NdFeSi2 (Cmcm): theory against experiment

### Volume
| source | value | notes |
|---|---|---|
| lab | 17.18 Å³/atom | diffraction |
| r²SCAN | 17.74 Å³/atom | calculated |